We ran rVV10 on a two-dimensional structure of SnTiS4 (cell parameters taken from ZrSnS4) and found that its calculated smallest direct gap is 0.610 eV.
We ran DFT (PBE) on wurtzite GaAs (space group P6_3mc, No. 186) (+3.6% [11-20] uniaxial strain) (remark: without LO-TO splitting) and found that its highest zone-center phonon frequency is 252 cm⁻¹. In the lab, GaAs (P63mc) shows a highest zone-centre phonon of 267 cm⁻¹ (nanostructure, Raman scattering at room temperature).
We ran HSE06@PBE on low-cristobalite GaPO4 and found that its calculated band gap is 6.30 eV. In the lab, GaPO4 (P3121) shows a band gap of 7.1 eV.
When MoO2Se (space group P4/mmm) (at 15 GPa) is calculated with DFT (PBE), the change in volume is -8.782 %.